When CsCrSb2S7 in C2 (parallel spins) is calculated with LDA (remark: doubtful: the cell isn't fully relaxed), the largest spin moment on one atom is 2.719 μB.
We ran MACE-MPA-0 (machine-learned potential) on Sr2RuS4 in I4/mmm and found that its formation energy is -1.1 eV/atom.
When Er3GaO in Pm-3m is calculated with MACE-MPA-0 (machine-learned potential) (remark: without LO-TO splitting), the highest zone-center phonon frequency is 345 cm-1.
We ran HSE06 on silver iron iodide (AgFeI4) in C2 and found that its calculated band gap is 2.0 eV.
We ran r²SCAN on RhAuCu4 intermetallic in Pmmm (+3% equibiaxial strain in (001), other strain components zero) and found that its mean distance to the nearest neighbour is 2.622 Å, its shortest distance from Au to its first shell of neighbours is 2.720 Å and its longest distance from Au to its first shell of neighbours is 2.846 Å.
When rocksalt lanthanum mononitride in Fm-3m (at a pressure of 3 GPa) is calculated with MACE-MPA-0 (machine-learned potential), the volume is 18 Å³/atom. Experiment gives LaN (Fm-3m) at ambient pressure a volume of 18.62 Å³/atom (diffraction).
When cadmium aluminum phosphide (Cd3Al2P4) in C2/c is calculated with PET-OMat-S (machine-learned potential), the bulk modulus is 46 GPa.
When Ag4In4Se5S3 in P1 (biaxial ε∥ = -2%, (001) plane) is calculated with HSE06, the volume is 26 Å³/atom.